Computed values

Q: What does DFT (r2SCAN) give for Sr$_{2}$FeH$_{6}$ (strontium iron hydride) [Fm$\bar{3}$m] (remark: doubtful)?
A: The hole mass (harmonic mean over directions) is 9.113 m_e.

Task: estimate the MACE-MPA-0 (machine-learned potential) result for Ba$_{4}$PtP (barium platinum phosphide) [P2/m] (under biaxial strain of +0.5% in the (010) plane).
Answer: lowest optical phonon at the zone centre (negative if imaginary) 44.04 cm⁻¹

Task: estimate the Stillinger-Weber (force field) result for Hg6ZnS2Se5 [R3m].
Answer: shear modulus (Hill average) 21.04 GPa, Young's modulus (Hill average) 56.32 GPa, elastic constant C11 91.74 GPa, elastic constant C12 45.29 GPa, elastic constant C13 40.19 GPa and elastic constant C33 88.56 GPa

Q: What does DFT (PBEsol) give for LuWF$_{6}$ (lutetium tungsten fluoride) [Fm$\bar{3}$m]?
A: The volume is 17.9 Å³ per atom.

Task: estimate the DFT (PBEsol) result for LaTi$_{2}$MgC (lanthanum titanium magnesium carbide) [P4/mmm] (remark: without LO-TO splitting).
Answer: top optical phonon 506 cm⁻¹

Task: estimate the HISS result for TiWGe$_{4}$ (titanium tungsten germanide) [F222].
Answer: calculated band gap 0.00 eV

Q: What does DD-r2SCANH give for CsCdInBr2Cl4 [C2]?
A: The calculated band gap is 6.43 eV.

Q: What does TPSS give for CrB-type NiB?
A: The energy of formation is -0.27 eV per atom.
In the lab, it shows a formation enthalpy of -46 kJ/mol, or -0.2384 eV/atom (quoted from thermochemical reference data).

Task: estimate the PET-MAD-S 1.6 (machine-learned potential) result for BaCaCdP$_{2}$ (barium calcium cadmium phosphide) [Cmc2$_{1}$].
Answer: volume 26.5 Å³ per atom

Task: estimate the DFT (r2SCAN) result for KInS (potassium indium sulfide) [P2$_{1}$/m] (under biaxial strain of +2% in the (001) plane).
Answer: energy relative to the unstrained cell 1.789 meV/atom and mean in-plane stress, positive in tension 0.462 GPa

Q: What does DFT (r2SCAN) give for intermetallic Ta$_{3}$Nb$_{5}$ [P4/mmm]?
A: The resistivity from phonons at 300 K (in the basal plane) is 20.21 μΩ cm, the resistivity from phonons at 300 K (along c) is 22.14 μΩ cm, the electron-phonon coupling constant λ is 1.319 and the electrons' mean free path at 300 K is 2.390 nm.

Q: What does r2SCAN+SOC give for In$_{5}$NP$_{2}$As$_{2}$ [R3m]?
A: The energy of formation is -0.19 eV per atom.

Task: estimate the EAM (force field) result for Ta4CuNi2 [Cmmm].
Answer: transverse speed of sound in a polycrystal 1.546 km/s and elastic Debye temperature 211.1 K

Task: estimate the hybrid DFT (HSE06) result for W$_{2}$ZnO$_{4}$ (tungsten zinc oxide) [Fd$\bar{3}$m].
Answer: volume 11.0 Å³ per atom

Q: What does HISS give for Fr2MnI4Cl2 [I4/mmm]?
A: The volume is 40.6 Å³ per atom.

Q: What does DFT (PBEsol) give for Ga$_{5}$B$_{3}$N$_{6}$As$_{2}$ [P3m1]?
A: The calculated band gap is 0.00 eV.